First-principles data

At the GGA-PBEsol level, V<sub>Zr</sub>[0] (4-fold site) in ordered Hf<sub>0.25</sub>Zr<sub>0.5</sub>Ti<sub>0.25</sub>O<sub>2</sub> (I-4, no. 82) (24-atom cell, from the pure elements) shows a formation energy of 15.28 eV.

At the r²SCAN level, CsCd<sub>4</sub>As<sub>3</sub> (R-3m, no. 166) shows a DOS within ~0.4 eV of E<sub>F</sub> of 0.071 states/eV per atom.

According to r²SCAN, Sn substituting for In (site 2 of 2) in ScInO3 (R-3) (25% Sn) has a lattice parameter a of 5.493 Å, a unit-cell edge length c of 15.38 Å, an average distance from the dopant site to its 6 nearest neighbors of 2.202 Å and a relative change in mean atomic volume of 1.861 %.

According to GGA-PBE, a (11-20) slab of ordered AlP<sub>0.5</sub>As<sub>0.5</sub> (P3m1, no. 156) (4.0 Å film) has a surface energy of 0.60 J m⁻².

At the GGA-PBEsol level, P<sub>C</sub> in 211 MAX phase Ti<sub>2</sub>AlC (1 in 8) shows a substitution energy of 0.99 eV.

According to PBEsol+D3(BJ), L12 LuGa<sub>3</sub> (remark: doubtful) has a DOS within ~0.4 eV of E<sub>F</sub> of 0.322 states/eV per atom.

At the PW91 level, a 2D sheet of orthorhombic germanium selenide (1 layer) shows an ionization potential (IP) of 4.60 eV. In the lab, GeSe (orthorhombic (GeS-type, Pnma)) shows an ionisation energy of 5.47 eV (photoemission).

At the GGA-PBE level, V<sub>Cd</sub>[0] (site 1 of 2) in ordered CdHf<sub>0.5</sub>Zr<sub>0.5</sub>O<sub>3</sub> (R3, no. 146) (30-atom cell) shows a M<sub>tot</sub> per cell of 1.982 Bohr magnetons and a maximum local spin moment of 0.377 Bohr magnetons.

According to GGA-PBEsol, a (110) slab of ZrPtGe (F-43m, no. 216) (10.8 Å film) (remark: doubtful: the gap is so narrow that the bands may be crossed or inverted) has a theoretical E<sub>g</sub> (direct) of 0.216 eV.

At the PET-MAD-S 1.6 (machine-learned potential) level, a (001) slab of cubic zirconium nitride (9.1 Å film) shows a surface energy of 1.40 J m⁻².

According to PET-OMat-S (machine-learned potential), a (100) slab of Ag<sub>3</sub>Al (Pmmn, no. 59) (4.6 Å film) has a surface energy of 0.74 J m⁻².

According to PBE+D3(BJ), Pb<sub>Sb</sub> in Sb<sub>2</sub>Se<sub>2</sub>Te (R-3m, no. 166) (1 in 14) has a theoretical widest gap in the density of states around E<sub>F</sub> of 0.237 eV and a theoretical E<sub>LUMO</sub> − E<sub>HOMO</sub> of 0.000 eV.

At the GGA-PBEsol level, RuCoSi<sub>4</sub> (C2/m, no. 12) shows a Θ<sub>D</sub> (elastic) of 483.8 K.

At the DFT-LDA level, a sheet of In2TeSe (Cm) (1 layer) (remark: doubtful) shows an EA of 4.32 eV.

At the GGA-PBEsol level, a (110) slab of CsCl-type GaCo (12.2 Å film) shows a DOS within ~0.2 eV of E<sub>F</sub> of 0.604 states/eV per atom.

At the vdW-DF-C09 level, a neutral H interstitial in Ag3CuI4 (P-43m) (32-atom cell, from the pure elements) (remark: doubtful: it includes the strain energy of another functional's geometry) shows a formation energy of 0.95 eV.